Computed values

Q: What does DFT-PBEsol give for CdAl4SbAs3Se in Pm (+2.25% biaxial strain parallel to (100), zero out-of-plane strain)?
A: The calculated E_g is 0.6 eV.

Q: What does DFT-HSE06 give for SrCaIrAuIn4 in P1?
A: The calculated E_g is 0.0 eV.

Q: What does DFT-HSE06 give for α-Sn2P2O7?
A: The calculated E_g is 4.4 eV.

Q: What does mBJ give for beta-Lu2Si2O7 (under 3 GPa pressure)?
A: The calculated E_g is 7.4 eV.
As measured, Lu2Si2O7 (C2/m) at ambient pressure has an optical gap of 7.15 eV (10 K, exciton peak in synchrotron VUV luminescence excitation).

Q: What does DFT-r2SCAN give for La3Pd4Cd4 in Immm?
A: The calculated E_g is 0.0 eV.

Q: What does evGW0@PBEsol give for BaSr3O8 in Fmmm (-3% [001] uniaxial strain)?
A: The calculated E_g is 5.2 eV.

Task: estimate the GW (G0W0@r²SCAN) result for MnTiF6 in P-1 ((010)-plane biaxial strain: -3%).
Answer: calculated E_g 4.3 eV

Task: estimate the DFT-HSE06 result for wurtzite InAs in P63mc (+2.25% shear strain between [0001] and [1-100]).
Answer: calculated E_g 0.4 eV
Experiment gives InAs (wurtzite, P63mc) a band gap of 0.44 eV (nanostructure, 300 K, polarized photocurrent spectroscopy).

Q: What does HSE06+D3(BJ) give for InBiSb2S3Te3 in Cm (Cm ordering, 67% unlike pairs)?
A: The calculated E_g is 0.8 eV.

Q: What does DFT-r2SCAN give for CuOF in C2/m (using the AgOF cell parameters) (remark: doubtful: the gap is so narrow that the bands may be crossed or inverted)?
A: The calculated E_g is 0.1 eV.

Task: estimate the DFT-HSE06 result for BaCa2CdSi2O8 in P-3m1 (using the BaCa2MgSi2O8 cell parameters).
Answer: calculated E_g 6.3 eV

Q: What does vdW-DF-C09 give for V2IrNi2Si4 in P3m1?
A: The calculated E_g is 0.0 eV.

Q: What does DFT-HSE06 give for Bi2TeO6 in Aea2?
A: The calculated E_g is 2.8 eV.

Task: estimate the rev-vdW-DF2 result for BaGe2 in P6/mmm.
Answer: calculated E_g 0.0 eV
In the lab, BaGe2 (orthorhombic, Pnma) shows a band gap of 1.0 eV.

Q: What does sX-LDA give for Zn2InSb2 in Fmm2?
A: The calculated E_g is 0.0 eV.

Task: estimate the PBEsol+SOC result for Hf4Fe3Rh in Pmmm.
Answer: calculated E_g 0.0 eV